Simulation summary

With HSE06 hybrid DFT, we obtain for BaBiN [Pmmn, no. 59] a computed band gap of 0.00 eV.
Calculations on Ba$_4$OCl$_6$ [P6$_3$mc, no. 186] with r2SCAN+rVV10 yield a hydrostatic piezoelectric coefficient of 4.6 pC/N, a least principal strain coefficient in a field along the polar axis of -4.7 pC/N, a largest piezoelectric shear coefficient of 15.2 pC/N and a largest coupling of a shear thickness vibration of 3.8 %.
Calculations on Rh2PtSn [P4/mmm] with r2SCAN meta-GGA yield a formation energy of -0.33 eV/atom.
Calculations on Li$_2$O$_2$ [P$\bar{6}$2m, no. 189] with r2SCAN meta-GGA yield an electron effective mass of 0.80 m_e.
Calculations on ScBSe$_3$ [C2/m, no. 12] (element: B) with a learned potential, harmonic, on a structure that the potential relaxed and DFT didn't yield a lowest optical phonon at Γ (negative if imaginary) by a learned potential of 59 cm⁻¹, a highest phonon at Γ without the LO shift by a learned potential of 704 cm⁻¹, a lowest phonon among the waves that double the cell (negative if imaginary) by a learned potential of 18 cm⁻¹, a most imaginary phonon (negative, or 0 if there is none) by a learned potential of 0 cm⁻¹, a top of the phonon spectrum by a learned potential of 748 cm⁻¹ and a mean phonon frequency by a learned potential of 247 cm⁻¹.
With r2SCAN+D4, we obtain for Zn$_3$Te$_2$I$_2$ [Pmn2$_1$, no. 31] an electron effective mass of 0.23 m_e.
Calculations on CeMgRh$_2$ [Fm$\bar{3}$m, no. 225] with a learned potential, quasi-harmonic to first order, on a structure that the potential relaxed and DFT didn't yield a thermal expansion along c at 300 K by a learned potential of 11.9 10⁻⁶/K.
With optB86b-vdW, we obtain for LiSnI$_3$ [R$\bar{3}$, no. 148] a volume of 35.8 Å³/atom.
With HSE06+D3, we obtain for MgSc2Se4 [Cmmm] a computed least direct gap of 0.45 eV and a density of 4.73 g/cm³. Measurements on MgSc2Se4 (Fd-3m) find a band gap of 2.3 eV (powder, optical absorption).
With r2SCAN+rVV10, we obtain for TlAgI$_2$ [I4/mcm, no. 140] a density-of-states mass of the electrons of 0.46 mₑ, an electron mass in the lightest direction of 0.32 mₑ, an electron mass in the heaviest direction of 0.57 mₑ, an electrons' distance to the next band at their edge of 1.44 eV, a density-of-states mass of the holes of 0.74 mₑ and a hole mass in the lightest direction of 0.62 mₑ.
Calculations on Cs$_2$CaSiO$_4$ [P2$_1$/m, no. 11] with r2SCAN meta-GGA yield an energy above competing phases of -35 meV/atom.
Calculations on Ca$_2$TlGe$_2$ [P4/mbm, no. 127] with r2SCAN meta-GGA yield a formation energy of -0.55 eV/atom.